Computed values

compound	symmetry	experimental value	theory	atomic volume [Å^3/atom]
LaNbRu2	P4/mmm	-	DFT-r2SCAN	18.8
LiNiP4O12	No. 9	-	r²SCAN+U	12.4
VPt3	Pmmn	VPt3 (Pm-3m): volume 14.59 Å³/atom (diffraction)	DFT-r2SCAN	14.7
TlPbMnCl6	P1	-	r²SCAN+U+rVV10	25.4
RhZnGe	P4/nmm	-	DFT-r2SCAN	14.8
Co7Ni3	No. 38	-	DFT-r2SCAN	10.7
HoAgS2	P41212	HoAgS2 (P21): volume 21.78 Å³/atom (diffraction)	DFT-r2SCAN	22.3
C7H7ClN2S	No. 2	volume 11.51 Å³/atom (100 K, diffraction)	r²SCAN+rVV10	11.1
KCuBr2	No. 63	-	r²SCAN+rVV10	27.4
HfFe2Pd9	No. 123	-	DFT-r2SCAN	14.9
Sr3Pt7Cu2	No. 166	-	DFT-r2SCAN	18.7
Sc3CrAl3Si2	No. 189	-	DFT-r2SCAN	17.2